Calculated properties

At the DFT-PBEsol level, a thin film exposing the (110) face of Au4Si (t ≈ 8 Å, outermost Au atoms replaced with Ag) shows a mean distance to the nearest neighbour of 2.457 Å, a height between the outermost atoms of 6.845 Å and a distance from a replaced site to the nearest atom of the rest of the film of 2.535 Å.
According to DFT (r2SCAN), a neutral nickel-on-selenium antisite defect (Ni(Se)) in a sheet of Ni5SiSe2 (32-atom supercell, referenced to the pure elements) (remark: doubtful: the cells may be in different spin or electronic states, so their differences needn't come from the stated change) has a formation energy of 3.07 eV.
At the DFT (r2SCAN) level, AgBi3S5 (C2/m) shows a lattice constant a of 13.58 Å, a lattice constant b of 4.036 Å and a lattice constant c of 16.56 Å. In the lab, it shows a = 13.305, b = 4.042, c = 16.417 Å (X-ray diffraction, on the paper's own axes).
According to PBEsol+DMFT, hafnium replacing cobalt (Hf(Co)) in PdCoO2 delafossite (1/7 substitution) has a largest lasting moment of a d shell in the paramagnet of 0.153 μB and a largest instantaneous moment of a d shell of 1.034 μB.
According to rev-vdW-DF2, Ge2Bi2S2Te3 (#8) has a lattice constant a of 7.193 Å, a lattice constant b of 4.151 Å, a lattice constant c of 17.42 Å, a density of 6.511 g/cm³, a mean distance to the nearest neighbour of 2.846 Å and a mean distance from Bi to its 3 nearest neighbours of 2.903 Å.
According to optB88-vdW, the (11-20) facet of MgInVCl6 (#149) (12.6 Å thick layer) (remark: doubtful: it includes the strain energy of another functional's geometry) has a surface energy of 0.33 J/m².
At the r2SCAN+D3(BJ) level, a neutral B vacancy in LiYB4H16 (P-42m) (44-atom cell) shows a mean outward shift of the defect site's first shell of neighbours of -0.477 Å and a largest shift of a host atom of 1.506 Å.
According to DFT (LDA), the (1 0 0) facet of Pb2SnS3 (#71) (6.2 Å thick layer) has a surface energy of 0.75 J/m².
At the hybrid DFT (HSE06) level, Ti4TaW13 (#8) (pair in the middle configuration) (remark: doubtful: it includes the strain energy of another functional's geometry) shows an interaction energy of the pair (negative for attraction) of 0.058 eV.
At the BLYP level, a neutral platinum-on-iron antisite defect (Pt(Fe)) (site 2 of 3) in Fe3PtAl4 (#123) (32-atom supercell) shows a density of states within about 0.4 eV of the Fermi level of 0.743 states/eV per atom, a spin polarisation near the Fermi level of -21.44 % and a largest spin moment on one atom of 0.791 μB.
According to SCAN+rVV10, the (11-20) facet of Be2Hf (#191) (9.4 Å thick layer) has a surface energy of 2.90 J/m².
At the v2-sregTM level, the (1 0 0) facet of Zr2Co2Sn (#65) (3.9 Å thick layer) shows a work function of 3.90 eV.